| Formula | Space group | System | Theory | Average volume per atom [Å³/atom] | experiment |
|---|---|---|---|---|---|
| TlZrF₆ | Fm-3m, #225 | - | r2SCAN | 21.3 | - |
| Cr₂S₃ | R-3c, #167 | - | HSE06 | 17.1 | - |
| MnV5O6 | C2/m | - | r²SCAN+U | 10.2 | - |
| LiCN | P63mc | - | r2SCAN | 14.2 | LiCN (Pnma): volume = 17.69 Å³/atom (diffraction) |
| SbI₃Cl₆ | C2, #5 | - | r²SCAN+D4 | 35.6 | - |
| RbCrTi4O10 | Cm | - | r2SCAN | 12.8 | - |
| Co5Ni3B7 | Pmm2 | - | r2SCAN | 8.0 | - |
| KCo₂(PO₄)₂ | R-3, #148 | - | r2SCAN | 12.8 | - |
| Cd₁₃Sb₁₀ | P1, #1 | - | r²SCAN+rVV10 | 28.2 | - |
| CrB-type SrGe | - | - | PBE | 29.3 | volume = 28.46 Å³/atom (diffraction) |
| NaCa₅Fe₄O₁₀ | C2, #5 | - | r²SCAN+U | 12.0 | - |
| Li₃In | Fm-3m, #225 | - | PBE | 18.4 | - |
| RbSrFe4As4 | P4/mmm | - | r2SCAN | 21.4 | - |
| BaFe₂Al₉ | P6/mmm, #191 | - | r2SCAN | 18.1 | - |
| MoCl₃ | Pm-3m, #221 | - | r²SCAN+rVV10 | 28.5 | MoCl3 (C2/c): volume = 22.32 Å³/atom (diffraction) |
| LiTlMgTe₂ | I-4m2, #119 | - | r2SCAN | 30.3 | - |
| Co2(PO4)F | C2/c | - | r²SCAN+U+rVV10 | 10.7 | - |
| RbCr₂Cl₆ | Cm, #8 | - | r²SCAN+U+rVV10 | 27.8 | - |
| ZrI₃ | P-62m, #189 | - | HSE06 | 46.3 | ZrI3 (P63/mcm): volume = 37.78 Å³/atom (diffraction) |
| KAgFe4O8 | R3m | - | r²SCAN+U | 13.6 | - |
| TlCdBr₃ | Pnma, #62 | - | r2SCAN | 30.6 | volume = 29.86 Å³/atom (diffraction) |
| La2MgZrO6 | R-3 | - | r2SCAN | 13.2 | - |
| LuBS₃ | R-3c, #167 | no spin | r2SCAN | 20.9 | - |
| Rb₃CuC₄ | I4/mmm, #139 | - | HSE06 | 30.0 | - |
| WOs₃ | P6₃/mmc, #194 | - | PBE | 14.7 | - |
| anti-Ruddlesden–Popper Ca₄As₂O | I4/mmm, #139 | no spin | r2SCAN | 22.6 | - |
| LiCr3O8 | R3 | - | r2SCAN | 12.4 | - |
| Pd₅In₆ | P4/mmm, #123 | - | PBE | 19.3 | - |
| CsKO2 | P-62m | - | r²SCAN+rVV10 | 20.8 | - |
| PaTaO5 | Pmma | - | r2SCAN | 14.2 | - |
| Li₂FeAlO₄ | Pmn2₁, #31 | - | r2SCAN | 10.4 | - |
| Mg3Ru5RhSn3 | I-4m2 | - | r2SCAN | 15.5 | - |